Relaxed structures from a DFT study of Sc on Nb's site in LiNbO3 (R3c)

They can include metastable forms and reference structures, such as a clean host or a free molecule. Learned potentials proposed many of the starting structures, and made any amorphous part.

A periodic cell (Li38Nb37O114Sc, charge -2), relaxed in r2SCAN:
190
Lattice="7.7065 10.3818 4.6279 12.8441 -1.4831 -4.6279 -5.1376 11.8649 -4.6279" pbc="T T T"
Li 7.705 10.383 -9.191
O 8.416 8.927 -7.695
O 6.091 10.496 -7.695
O 8.612 11.726 -7.694
Li 5.179 8.897 -6.91
Li 10.256 8.94 -6.908
Li 7.684 13.315 -6.906
Sc 7.705 10.383 -6.272
Nb 10.271 5.935 -6.237
Nb 2.572 10.385 -6.237
Nb 10.276 14.828 -6.237
O 12.163 3.021 -5.37
O 9.276 4.561 -5.37
O 11.952 5.749 -5.372
O 6.795 5.752 -5.37
O 4.403 7.441 -5.354
O 1.57 9.024 -5.372
O 11.905 8.993 -5.354
O -0.898 10.205 -5.37
O 1.88 11.935 -5.37
O 12.172 11.91 -5.37
O 4.152 13.488 -5.369
O 6.812 14.715 -5.355
O 11.963 14.654 -5.37
O 9.597 16.377 -5.371
O 11.854 17.924 -5.37
O 9.592 7.44 -5.332
O 6.62 8.948 -5.324
O 4.216 10.222 -5.332
O 9.491 10.159 -5.324
O 7.007 12.041 -5.324
O 9.311 13.487 -5.333
Li 10.276 11.843 -4.652
Li 10.279 2.968 -4.616
Li 2.57 7.433 -4.605
Li 7.685 7.427 -4.646
Li 12.829 7.41 -4.605
Li -0.002 11.863 -4.616
Li 5.157 11.88 -4.647
Li 7.72 16.307 -4.605
Li 12.842 16.319 -4.616
Nb 5.234 8.899 -3.961
Nb 10.227 8.984 -3.961
Nb 7.656 13.266 -3.96
Nb 10.276 -0.01 -3.908
Nb 7.703 4.458 -3.932
Nb 12.877 4.456 -3.944
Nb -0.013 8.867 -3.944
Nb 2.576 13.348 -3.932
Nb 12.838 13.342 -3.931
Nb -2.58 13.353 -3.908
Nb 10.253 17.824 -3.943
Nb 15.421 17.805 -3.908
O 8.58 -0.166 -3.053
O 10.952 1.555 -3.052
O 3.565 3.078 -3.053
O 8.692 3.099 -3.058
O 13.847 3.082 -3.054
O 6.026 4.275 -3.055
O 11.182 4.278 -3.067
O 13.545 5.991 -3.056
O 0.983 7.522 -3.057
O 11.312 7.554 -3.063
O -1.687 8.715 -3.054
O 3.453 8.675 -3.063
O 0.681 10.425 -3.067
O 16.103 10.449 -3.053
O -1.562 11.986 -3.052
O 13.836 11.982 -3.055
O 0.905 13.172 -3.058
O -1.867 14.9 -3.053
O 3.257 14.892 -3.055
O 8.354 14.92 -3.063
O 13.522 14.878 -3.058
O 11.255 16.446 -3.067
O 16.405 16.415 -3.053
O 3.45 17.622 -3.053
O 8.59 17.637 -3.056
O 13.728 17.608 -3.052
O 10.959 19.351 -3.054
O 5.833 1.545 -3.047
O 3.258 5.959 -3.031
O 8.389 5.992 -3.046
O 6.119 7.51 -2.999
O 8.595 8.722 -3.02
O 13.761 8.743 -3.031
O 5.823 10.443 -3.02
O 10.988 10.444 -2.997
O 3.562 11.987 -3.046
O 8.7 11.984 -3.02
O 6.011 13.195 -2.999
O 11.167 13.171 -3.045
O 16.296 13.18 -3.048
O 0.989 16.425 -3.048
O 6.099 16.447 -3.032
Li 7.716 1.495 -2.308
Li 0.013 5.931 -2.304
Li 5.139 5.923 -2.293
Li 15.408 5.947 -2.304
Li 10.29 5.962 -2.345
Li 2.586 10.356 -2.345
Li 7.707 10.383 -2.288
Li 12.852 10.389 -2.292
Li 0.004 14.819 -2.308
Li 5.128 14.836 -2.292
Li 10.244 14.831 -2.344
Li 15.399 14.835 -2.308
Li 7.698 19.271 -2.304
Nb 0.007 2.964 -1.607
Nb 5.14 2.963 -1.61
Nb 10.296 2.987 -1.618
Nb 7.704 7.413 -1.603
Nb 12.79 7.426 -1.642
Nb 17.981 7.424 -1.608
Nb 2.604 7.459 -1.642
Nb 0.008 11.838 -1.618
Nb 5.136 11.87 -1.604
Nb 10.28 11.865 -1.604
Nb 15.415 11.869 -1.61
Nb 2.564 16.315 -1.61
Nb 7.725 16.263 -1.642
Nb 12.816 16.322 -1.618
Nb 5.131 20.76 -1.608
O 1.577 6.072 -0.752
O 14.505 7.23 -0.752
O 7.038 17.847 -0.752
O 1.888 0.058 -0.732
O 4.157 1.601 -0.746
O 1.692 2.795 -0.748
O 6.82 2.8 -0.738
O 4.46 4.512 -0.736
O 9.579 4.525 -0.747
O 6.728 6.043 -0.716
O 11.847 6.049 -0.731
O 4.253 7.236 -0.724
O 9.387 7.25 -0.734
O 1.883 8.964 -0.731
O 7.022 8.956 -0.719
O 12.159 8.966 -0.723
O 17.286 8.969 -0.748
O 4.152 10.495 -0.734
O 9.284 10.504 -0.72
O 14.414 10.507 -0.736
O 19.558 10.506 -0.732
O 1.697 11.691 -0.747
O 6.813 11.691 -0.719
O 11.954 11.706 -0.716
O 17.086 11.7 -0.747
O 4.437 13.4 -0.716
O 9.58 13.405 -0.734
O 14.718 13.406 -0.738
O 1.582 14.943 -0.738
O 6.707 14.947 -0.724
O 11.843 14.933 -0.746
O 4.245 16.13 -0.736
O 9.389 16.136 -0.732
O 1.876 17.848 -0.746
O 4.141 19.386 -0.748
O 1.674 20.585 -0.732
Li 7.711 4.446 0.01
Li 2.577 4.467 -0.008
Li 5.138 8.898 0.011
Li 10.276 8.902 0.01
Li 15.395 8.899 -0.008
Li 2.563 13.348 0.01
Li 7.704 13.35 0.011
Li 12.846 13.355 0.01
Li 5.147 17.783 -0.008
Nb 5.14 5.933 0.71
Nb 10.267 5.933 0.699
Nb 2.571 10.389 0.699
Nb 7.706 10.383 0.71
Nb 12.842 10.385 0.71
Nb 5.136 14.829 0.71
Nb 10.278 14.826 0.699
O 3.465 5.77 1.577
O 5.829 7.476 1.583
O 10.953 7.481 1.571
O 3.57 9.022 1.571
O 8.691 9.015 1.584
O 13.822 9.017 1.576
O 6.029 10.215 1.585
O 11.162 10.211 1.583
O 8.399 11.919 1.585
O 6.127 13.462 1.582
O 8.595 14.645 1.571
O 5.831 16.362 1.577
Li 7.703 7.409 2.334
Li 5.132 11.872 2.334
Li 10.284 11.868 2.334

A periodic cell (Li38Nb37O114Sc), relaxed in r2SCAN with forces of up to 0.15 eV/Å left:
190
Lattice="7.7065 10.3818 4.6279 12.8441 -1.4831 -4.6279 -5.1376 11.8649 -4.6279" pbc="T T T"
O 8.35 8.945 -7.714
O 6.081 10.503 -7.749
O 8.977 11.569 -7.258
Li 10.224 9.008 -7.05
Li 5.126 8.858 -6.931
Li 7.733 13.361 -6.801
Nb 10.297 5.994 -6.267
Sc 7.481 10.35 -6.286
Nb 2.59 10.385 -6.229
Nb 10.308 14.864 -6.229
O 9.466 10.826 -6.056
O 12.18 3.034 -5.361
O 9.296 4.629 -5.361
O 6.815 5.763 -5.356
O 9.59 7.601 -5.411
O 1.588 9.03 -5.357
O 11.79 9.065 -5.365
O -0.877 10.201 -5.372
O 1.909 11.941 -5.363
O 12.207 11.931 -5.389
O 4.164 13.491 -5.365
O 11.985 14.666 -5.356
O 9.629 16.422 -5.373
O 11.874 17.928 -5.35
O 11.935 5.803 -5.338
O 4.393 7.426 -5.337
O 6.604 8.886 -5.311
O 4.243 10.223 -5.337
O 6.96 12.062 -5.317
O 9.302 13.567 -5.317
O 6.829 14.725 -5.348
Li 10.319 11.968 -4.687
Li 10.299 3.003 -4.626
Li 2.568 7.418 -4.601
Li 7.695 7.439 -4.637
Li 12.905 7.42 -4.637
Li 0.073 11.822 -4.643
Li 5.141 11.895 -4.604
Li 7.751 16.299 -4.58
Li 12.867 16.32 -4.607
Nb 7.764 4.475 -3.953
Nb 7.652 13.269 -3.95
Nb -2.323 13.392 -4.035
Nb 10.262 0.041 -3.931
Nb 12.884 4.456 -3.925
Nb 10.356 8.764 -3.875
Nb 0.019 8.869 -3.941
Nb 5.211 8.896 -3.931
Nb 2.609 13.354 -3.921
Nb 12.869 13.355 -3.923
Nb 10.304 17.791 -3.895
Nb 15.4 17.8 -3.909
O -1.432 11.965 -3.163
O 8.591 -0.159 -3.054
O 5.845 1.554 -3.082
O 8.715 3.105 -3.066
O 6.05 4.303 -3.056
O 11.189 4.277 -3.062
O 8.421 6.013 -3.06
O -1.681 8.741 -3.065
O 3.446 8.67 -3.06
O 13.719 8.704 -3.063
O 8.609 8.755 -3.114
O 10.92 10.427 -3.147
O 8.705 11.962 -3.061
O 11.18 13.154 -3.071
O -1.804 14.917 -3.051
O 3.282 14.903 -3.051
O 1.016 16.432 -3.05
O 10.993 1.557 -3.046
O 3.579 3.064 -3.047
O 13.866 3.09 -3.044
O 3.268 5.95 -3.018
O 13.547 5.999 -3.027
O 0.987 7.51 -3.046
O 6.127 7.521 -2.981
O 11.262 7.454 -2.986
O 0.714 10.403 -3.036
O 5.822 10.439 -3.006
O 16.097 10.441 -3.048
O 3.58 11.994 -3.032
O 13.855 11.979 -3.048
O 0.937 13.184 -3.04
O 6.018 13.2 -2.97
O 16.318 13.187 -3.033
O 8.354 14.915 -3.048
O 13.546 14.874 -3.036
O 11.271 16.407 -3.043
O 16.412 16.437 -3.037
O 6.119 16.459 -3.016
O 3.474 17.633 -3.044
O 8.627 17.637 -3.04
O 13.711 17.593 -3.048
O 10.985 19.348 -3.033
Li 7.73 1.487 -2.308
Li 0.029 5.923 -2.296
Li 15.447 5.934 -2.304
Li 5.147 5.959 -2.293
Li 2.602 10.356 -2.33
Li 7.722 10.376 -2.3
Li 12.841 10.38 -2.33
Li 0.06 14.844 -2.277
Li 5.147 14.846 -2.276
Li 10.251 14.804 -2.337
Li 15.422 14.846 -2.308
Li 7.712 19.275 -2.294
Li 10.28 5.878 -2.247
Nb 5.228 3.049 -1.683
Nb 0.001 2.963 -1.596
Nb 10.315 2.986 -1.607
Nb 2.607 7.447 -1.634
Nb 7.722 7.421 -1.611
Nb 12.916 7.403 -1.56
Nb 17.98 7.431 -1.606
Nb 0.022 11.868 -1.633
Nb 5.151 11.876 -1.579
Nb 10.273 11.851 -1.639
Nb 15.415 11.867 -1.61
Nb 2.59 16.322 -1.606
Nb 7.739 16.262 -1.628
Nb 12.834 16.316 -1.586
Nb 5.146 20.768 -1.592
O 4.226 1.604 -0.771
O 9.61 4.537 -0.751
O 17.298 8.981 -0.76
O 11.964 11.649 -0.785
O 17.113 11.708 -0.753
O 1.681 20.57 -0.753
O 1.903 0.069 -0.683
O 6.845 2.808 -0.747
O 4.478 4.508 -0.741
O 1.565 6.078 -0.739
O 6.755 6.058 -0.718
O 11.905 6.054 -0.697
O 4.262 7.228 -0.728
O 9.411 7.253 -0.749
O 14.579 7.276 -0.707
O 12.174 8.95 -0.74
O 1.897 8.959 -0.73
O 7.052 8.966 -0.733
O 4.145 10.503 -0.718
O 9.298 10.491 -0.739
O 14.444 10.5 -0.732
O 19.592 10.494 -0.712
O 1.676 11.674 -0.73
O 6.83 11.696 -0.71
O 4.457 13.402 -0.682
O 9.602 13.375 -0.741
O 14.749 13.414 -0.732
O 11.865 14.912 -0.732
O 1.603 14.952 -0.731
O 6.724 14.956 -0.692
O 4.266 16.138 -0.718
O 9.405 16.114 -0.719
O 1.887 17.848 -0.747
O 7.061 17.85 -0.744
O 4.155 19.405 -0.731
O 1.659 2.754 -0.624
Li 2.579 4.495 0.004
Li 7.744 4.461 0.023
Li 5.155 8.903 0.002
Li 10.292 8.9 0.021
Li 15.443 8.921 0.036
Li 2.576 13.347 0.014
Li 7.723 13.348 0.02
Li 12.854 13.321 -0.04
Li 5.164 17.804 -0.02
Li 2.556 22.159 -0.017
Nb 5.166 5.942 0.714
Nb 10.292 5.946 0.714
Nb 2.575 10.381 0.706
Nb 7.725 10.386 0.712
Nb 12.852 10.38 0.701
Nb 5.149 14.846 0.727
Nb 10.3 14.821 0.703
O 3.483 5.778 1.572
O 5.838 7.485 1.574
O 10.966 7.494 1.582
O 3.566 9.016 1.581
O 8.713 9.029 1.595
O 13.84 9.024 1.58
O 6.045 10.211 1.577
O 11.179 10.219 1.587
O 8.412 11.923 1.602
O 6.143 13.48 1.615
O 8.629 14.622 1.602
O 5.829 16.394 1.616
Li 7.713 7.424 2.335
Li 5.134 11.864 2.312
Li 10.294 11.862 2.266

A periodic cell (Li38Nb37O114Sc, charge +2), relaxed in r2SCAN with forces of up to 0.22 eV/Å left:
190
Lattice="7.7065 10.3818 4.6279 12.8441 -1.4831 -4.6279 -5.1376 11.8649 -4.6279" pbc="T T T"
O 8.376 8.93 -7.684
O 6.038 10.459 -7.732
O 8.806 11.691 -7.482
Li 10.203 8.709 -7.064
Li 5.096 8.827 -6.935
Li 7.698 13.386 -6.803
O 9.743 11.074 -6.541
Sc 7.456 10.308 -6.375
Nb 10.284 5.943 -6.256
Nb 2.597 10.36 -6.239
Nb 10.294 14.838 -6.228
O 12.152 3.028 -5.369
O 9.281 4.577 -5.354
O 9.587 7.576 -5.414
O -0.918 10.223 -5.356
O 1.92 11.93 -5.38
O 12.171 11.923 -5.37
O 11.972 14.642 -5.362
O 9.616 16.39 -5.363
O 6.807 5.741 -5.346
O 11.912 5.789 -5.328
O 4.393 7.421 -5.333
O 6.617 8.904 -5.307
O 1.565 9.043 -5.327
O 11.748 9.061 -5.348
O 4.239 10.208 -5.338
O 7.043 11.979 -5.322
O 4.137 13.471 -5.322
O 9.301 13.527 -5.32
O 6.81 14.667 -5.346
O 11.868 17.905 -5.333
Li 0.143 11.769 -4.752
Li 10.285 2.972 -4.595
Li 2.561 7.414 -4.6
Li 7.689 7.43 -4.645
Li 12.897 7.402 -4.628
Li 5.154 11.866 -4.61
Li 10.369 12.046 -4.559
Li 7.726 16.267 -4.586
Li 12.846 16.299 -4.595
Nb 7.773 4.454 -3.957
Nb -0.026 8.829 -3.978
Nb 10.241 0.024 -3.94
Nb 12.861 4.447 -3.909
Nb 5.206 8.877 -3.934
Nb 7.644 13.244 -3.95
Nb 2.552 13.319 -3.911
Nb 12.868 13.346 -3.914
Nb 10.286 17.761 -3.89
Nb 15.382 17.782 -3.897
Nb 10.359 8.72 -3.843
O 8.58 -0.179 -3.058
O 5.817 1.534 -3.071
O -1.718 8.659 -3.082
O 3.433 8.668 -3.062
O 8.601 8.721 -3.108
O 13.704 8.679 -3.056
O 10.899 10.401 -3.141
O 0.498 10.475 -3.058
O 8.715 11.943 -3.066
O 0.811 13.115 -3.075
O 11.177 13.138 -3.063
O -1.855 14.892 -3.075
O 10.965 1.525 -3.028
O 3.556 3.055 -3.032
O 8.693 3.078 -3.043
O 13.85 3.08 -3.047
O 11.172 4.247 -3.045
O 6.037 4.293 -3.049
O 3.238 5.95 -3.011
O 8.411 5.982 -3.049
O 13.539 5.977 -3.014
O 11.263 7.405 -2.968
O 0.972 7.543 -3.038
O 6.121 7.505 -2.987
O 5.792 10.427 -3.006
O 16.074 10.417 -3.042
O 3.509 11.968 -3.005
O 13.845 11.967 -3.034
O 5.995 13.152 -3.006
O 16.296 13.165 -3.038
O 3.226 14.861 -3.037
O 8.343 14.886 -3.037
O 13.534 14.87 -3.03
O 0.992 16.409 -3.039
O 6.103 16.434 -3.01
O 11.264 16.39 -3.03
O 16.384 16.419 -3.029
O 3.455 17.6 -3.035
O 8.611 17.613 -3.029
O 13.704 17.59 -3.033
O 10.966 19.325 -3.022
O -2.037 12.037 -2.783
Li 7.71 1.453 -2.298
Li 0.03 5.931 -2.292
Li 15.432 5.898 -2.287
Li 5.125 5.968 -2.299
Li 2.548 10.327 -2.342
Li 7.708 10.357 -2.32
Li 12.825 10.357 -2.329
Li 0.002 14.808 -2.292
Li 5.123 14.809 -2.313
Li 10.247 14.782 -2.326
Li 15.393 14.826 -2.301
Li 7.697 19.255 -2.314
Li 10.27 5.848 -2.222
Nb 5.236 3.067 -1.722
Nb 10.281 2.955 -1.587
Nb 7.711 7.399 -1.607
Nb 17.979 7.399 -1.587
Nb 2.602 7.455 -1.632
Nb 5.123 11.846 -1.581
Nb 10.264 11.83 -1.624
Nb 15.397 11.841 -1.6
Nb 0.041 11.859 -1.58
Nb 7.727 16.232 -1.638
Nb 2.536 16.308 -1.619
Nb 12.822 16.295 -1.572
Nb 5.119 20.757 -1.607
Nb 12.906 7.374 -1.543
O 1.88 8.987 -0.751
O 17.301 8.967 -0.763
O 11.955 11.628 -0.78
O 17.111 11.683 -0.753
O 7.038 17.85 -0.751
O 1.896 0.1 -0.722
O 4.254 1.53 -0.736
O 6.81 2.783 -0.736
O 1.665 2.879 -0.735
O 4.453 4.478 -0.736
O 9.598 4.509 -0.73
O 6.732 6.035 -0.718
O 11.891 6.031 -0.674
O 1.531 6.105 -0.744
O 4.248 7.214 -0.719
O 9.393 7.228 -0.735
O 14.573 7.245 -0.697
O 7.032 8.945 -0.735
O 12.166 8.927 -0.739
O 4.124 10.491 -0.695
O 9.28 10.479 -0.728
O 14.436 10.474 -0.721
O 19.634 10.491 -0.673
O 1.65 11.684 -0.692
O 6.803 11.677 -0.717
O 4.438 13.393 -0.702
O 9.599 13.361 -0.734
O 14.735 13.387 -0.72
O 1.586 14.925 -0.727
O 6.706 14.939 -0.693
O 11.85 14.904 -0.715
O 4.243 16.128 -0.721
O 9.386 16.106 -0.714
O 1.875 17.833 -0.728
O 4.134 19.41 -0.722
O 1.678 20.559 -0.734
Li 12.843 13.296 -0.068
Li 7.729 4.438 0.028
Li 2.564 4.618 -0.005
Li 5.142 8.884 0.006
Li 10.278 8.882 0.014
Li 15.438 8.886 0.033
Li 2.575 13.329 0.041
Li 7.715 13.327 -0.035
Li 5.136 17.804 -0.029
Nb 2.703 1.732 0.312
Nb 5.156 5.932 0.713
Nb 10.276 5.925 0.724
Nb 2.571 10.331 0.74
Nb 7.685 10.361 0.703
Nb 12.849 10.35 0.7
Nb 10.278 14.815 0.709
Nb 5.078 14.878 0.669
O 3.467 5.748 1.562
O 5.827 7.461 1.591
O 10.939 7.477 1.603
O 3.549 8.973 1.602
O 8.686 9.022 1.599
O 13.824 9.001 1.593
O 6.012 10.184 1.577
O 11.163 10.187 1.56
O 8.366 11.916 1.58
O 6.084 13.444 1.599
O 8.591 14.623 1.576
O 5.811 16.356 1.624
Li 10.244 11.821 2.006
Li 7.707 7.405 2.337
Li 5.064 11.805 2.279
Nb 7.542 13.364 2.921
Li 7.719 10.293 4.562

A periodic cell (Li38Nb37O114Sc, charge +4, atomic moments summing to 1.7 μB), relaxed in r2SCAN:
190
Lattice="7.7065 10.3818 4.6279 12.8441 -1.4831 -4.6279 -5.1376 11.8649 -4.6279" pbc="T T T"
O 8.557 8.87 -7.794
O 6.013 10.428 -7.687
O 8.566 11.726 -7.679
Li 10.405 8.803 -7.079
Li 5.004 8.878 -6.988
Sc 7.696 10.187 -6.715
Nb 10.254 14.886 -6.279
Nb 10.265 5.946 -6.244
Nb 2.573 10.381 -6.201
O 12.148 3.034 -5.359
O 4.503 7.513 -5.368
O 9.584 7.561 -5.391
O 9.096 13.435 -5.41
O 6.777 14.832 -5.367
O 9.278 4.601 -5.349
O 6.827 5.761 -5.341
O 11.929 5.798 -5.339
O 1.576 9.016 -5.329
O 11.733 9.093 -5.347
O -0.899 10.218 -5.332
O 4.26 10.194 -5.349
O 1.885 11.924 -5.332
O 12.174 11.956 -5.349
O 4.149 13.474 -5.332
O 11.854 14.626 -5.316
O 9.547 16.367 -5.33
O 11.831 17.913 -5.347
O 6.787 8.956 -5.245
O 9.179 10.601 -5.096
Li 10.276 3.021 -4.7
Li 7.701 16.554 -4.652
Li 2.553 7.405 -4.603
Li 7.75 7.372 -4.569
Li 12.878 7.436 -4.636
Li -0.015 11.86 -4.623
Li 10.419 12.132 -4.648
Li 12.799 16.298 -4.649
Li 4.901 11.836 -4.47
O 8.17 10.994 -4.23
Nb 7.638 13.785 -4.071
Nb 7.654 4.485 -3.952
Nb 15.404 17.724 -3.978
Nb 10.243 0.015 -3.913
Nb 12.81 4.493 -3.923
Nb 5.081 8.846 -3.87
Nb 10.32 8.786 -3.872
Nb 0.022 8.91 -3.902
Nb -2.579 13.346 -3.928
Nb 12.879 13.347 -3.905
Nb 2.522 13.372 -3.913
Nb 10.28 17.798 -3.897
O 8.625 11.923 -3.316
O 6.107 13.081 -3.213
O 8.672 3.058 -3.06
O 13.826 3.125 -3.064
O 11.13 4.258 -3.066
O -1.669 8.682 -3.054
O 8.571 8.69 -3.074
O 13.709 8.708 -3.056
O 5.81 10.417 -3.07
O 11.133 13.129 -3.067
O 16.305 13.145 -3.056
O 6.158 16.425 -3.056
O 16.403 16.408 -3.055
O 8.575 -0.175 -3.033
O 5.814 1.53 -3.014
O 3.56 3.089 -3.043
O 6.024 4.267 -3.037
O 3.234 5.984 -3.036
O 8.381 5.98 -3.032
O 13.515 6.003 -3.015
O 0.978 7.531 -3.028
O 6.084 7.509 -2.987
O 11.252 7.476 -3.001
O 3.409 8.725 -3.024
O 10.903 10.414 -3.024
O 16.081 10.443 -3.032
O 0.658 10.454 -3.002
O -1.622 11.991 -3.005
O 3.557 12.012 -3.046
O 13.813 11.988 -3.006
O 0.857 13.178 -3.024
O -1.93 14.877 -3.012
O 3.235 14.897 -3.028
O 13.527 14.917 -3.043
O 8.485 14.952 -2.973
O 0.965 16.429 -3.02
O 11.294 16.448 -3.023
O 3.453 17.612 -3.032
O 8.595 17.629 -3.026
O 13.78 17.684 -2.991
O 10.929 19.344 -3.026
O 10.995 1.472 -2.928
Li 12.903 1.548 -2.654
Li 7.645 1.453 -2.301
Li -0.002 5.929 -2.309
Li 5.1 5.913 -2.273
Li 15.41 5.948 -2.302
Li 2.549 10.4 -2.285
Li 12.884 10.35 -2.301
Li -0.038 14.843 -2.289
Li 10.341 14.82 -2.25
Li 15.437 14.802 -2.32
Li 5.122 14.851 -2.279
Li 7.705 19.29 -2.29
Li 10.272 5.9 -2.241
Li 7.598 10.231 -2.142
Nb 10.107 2.991 -1.694
Nb -0.015 2.981 -1.61
Nb 5.108 2.963 -1.592
Nb 2.548 7.409 -1.582
Nb 7.691 7.384 -1.581
Nb 12.886 7.44 -1.571
Nb 17.965 7.418 -1.598
Nb 10.399 11.845 -1.567
Nb -0.004 11.892 -1.598
Nb 5.145 11.862 -1.622
Nb 15.42 11.855 -1.587
Nb 2.576 16.304 -1.609
Nb 12.851 16.309 -1.614
Nb 5.146 20.753 -1.603
Nb 7.693 16.381 -1.549
O 1.887 0.066 -0.752
O 9.265 10.528 -0.788
O 6.832 11.684 -0.776
O 4.495 13.428 -0.783
O 9.597 13.389 -0.789
O 4.139 19.37 -0.788
O 4.132 1.603 -0.705
O 1.653 2.795 -0.723
O 6.805 2.784 -0.723
O 4.435 4.501 -0.713
O 9.57 4.516 -0.73
O 6.701 6.033 -0.696
O 1.539 6.058 -0.724
O 11.823 6.105 -0.727
O 4.222 7.223 -0.709
O 9.367 7.233 -0.71
O 14.537 7.247 -0.699
O 7.02 8.948 -0.736
O 1.884 8.97 -0.721
O 12.167 8.991 -0.742
O 17.287 8.963 -0.737
O 4.149 10.531 -0.727
O 14.425 10.503 -0.706
O 19.537 10.521 -0.72
O 1.65 11.693 -0.71
O 11.999 11.722 -0.68
O 17.091 11.705 -0.689
O 14.734 13.415 -0.736
O 1.553 14.966 -0.701
O 6.713 14.972 -0.739
O 11.86 14.973 -0.725
O 4.234 16.141 -0.72
O 9.378 16.154 -0.706
O 1.851 17.847 -0.727
O 6.993 17.898 -0.712
O 1.668 20.572 -0.748
Li 2.526 4.458 -0.02
Li 7.687 4.452 0.036
Li 5.139 8.891 0.015
Li 10.268 8.911 0.008
Li 15.431 8.9 0.036
Li 2.599 13.35 0.012
Li 7.714 13.347 -0.024
Li 5.137 17.811 0.014
Li 12.865 13.368 0.062
Nb 5.136 5.929 0.719
Nb 10.273 5.943 0.731
Nb 2.568 10.378 0.717
Nb 7.708 10.395 0.709
Nb 5.145 14.831 0.716
Nb 10.259 14.834 0.712
Nb 12.869 10.351 0.756
O 3.433 5.746 1.627
O 5.8 7.465 1.589
O 10.972 7.472 1.589
O 3.555 9.021 1.586
O 8.711 9.038 1.563
O 13.837 8.992 1.623
O 6.037 10.198 1.585
O 11.17 10.197 1.576
O 8.386 11.927 1.586
O 6.122 13.457 1.574
O 8.585 14.647 1.57
O 5.813 16.366 1.617
Li 7.708 7.435 2.281
Li 5.142 11.85 2.314
Li 10.262 11.851 2.312
Li 7.704 10.388 4.304
